Simulation summary

According to PET-OMat-S (machine-learned potential), PdNiGeSi [Pm] (-2% uniaxial strain along [100]) has an energy relative to the unstrained cell of 1.549 meV/atom and a uniaxial stress, positive in tension of -1.743 GPa.

At the MACE-MPA-0 (machine-learned potential) level, YAlN2 [R-3m] (remark: without LO-TO splitting) shows a highest zone-center phonon of 654 cm⁻¹.

According to GW (G0W0 from PBE), α-quartz SiO2 [P3121] has a calculated smallest direct gap of 9.185 eV. As measured, SiO2 (P42/mnm) has an optical gap of 8.75 eV (single crystal, 290 K, optical absorption threshold).

At the SevenNet-0 (machine-learned potential) level, MoPtNi [Imm2] (uniaxial strain ∥ [001]: +2%) shows a volume of 13.9 Å³ per atom.

According to DFT-PBE, NiCoPd [I4mm] has a density of 9.915 g/cm³, a mean distance to the nearest neighbour of 2.515 Å, a lattice constant a of 2.639 Å, a lattice constant c of 10.78 Å and a mean distance from the Ni site to its 4 nearest neighbours of 2.453 Å.

According to r²SCAN+rVV10, InBNP [P3m1] has a volume of 14.8 Å³ per atom.

At the PBE+D3 level, MgZnO2 [P3m1] ((10-10) plane strained biaxially by -1%) (remark: doubtful) shows a hole mass (harmonic mean over directions) of 0.771 m_e.

At the DFT-PBE level, AgFeMnO4 [Imma] (remark: not the ground state) shows a volume of 11.7 Å³ per atom.

At the WC level, a sheet of MoS2 (biaxially strained in plane by +2.4%) shows a calculated band gap of 1.25 eV.

According to DFT-PBE, In3CuSn [Cm] has a density of states within about 0.2 eV of the Fermi level of 0.418 states/eV per atom.

At the PBE+D3 level, half-Heusler LiZnAs (remark: doubtful: it includes the strain energy of another functional's geometry) shows a formation energy of -0.57 eV per atom.

At the DFT-r2SCAN level, HfTi2VS8 [Pmmm] shows a largest spin moment on one atom of 1.292 μB.

According to r²SCAN+rVV10, LaC6 [Pm-3m] has a volume of 10.4 Å³ per atom.

At the PET-MAD-S 1.6 (machine-learned potential) level, CoWP [Pnma] (at 6 GPa) shows a volume of 11.7 Å³ per atom.

According to SevenNet-0 (machine-learned potential), NaZnHI2 [Pmmm] (remark: without LO-TO splitting) has a highest zone-center phonon of 1315 cm⁻¹.

At the DFT-PBE level, MgCdSSe [P3m1] (-0.8% biaxial strain in the (10-10) plane) shows a lowest optical phonon at the zone centre (negative if imaginary) of 56.75 cm⁻¹, a mean electronic relative permittivity of 5.447 and a long-wavelength refractive index (mean over directions) of 2.334.

At the PW91 level, Al2W3 [C2/m] shows a density of states within about 0.2 eV of the Fermi level of 0.395 states/eV per atom.

At the PBE+D3 level, Ga4AlPAs4 [I-4m2] shows a calculated smallest direct gap of 0.869 eV.

At the MACE-MPA-0 (machine-learned potential) level, NbWMo2Ge8 [Pmmm] (under uniaxial strain of +2% in the [100] direction, other dimensions fixed) shows an energy relative to the unstrained cell of 5.032 meV/atom and a uniaxial stress, positive in tension of 4.967 GPa.

According to PBE+U, MgFeAs2O7 [C2] has a volume of 12.5 Å³ per atom.

At the DFT-PBE level, MgTl2C2 [P-3m1] shows a volume of 17.6 Å³ per atom.

At the DFT (LDA) level, YScB2N4 [P2/m] shows a volume of 9.6 Å³ per atom.

At the DFT-PBEsol level, MnS [P6_3/mmc] (remark: not the ground state; doubtful) shows a density of 5.781 g/cm³ and a lattice constant c of 5.717 Å. Measurements on MnS (alabandite, Fm-3m) find a density of 4.05 g/cm³ (calculated from X-ray cell).

According to SevenNet-l3i5+D3(BJ) (machine-learned potential), In2PAs [P-4m2] has a bulk modulus of 60 GPa.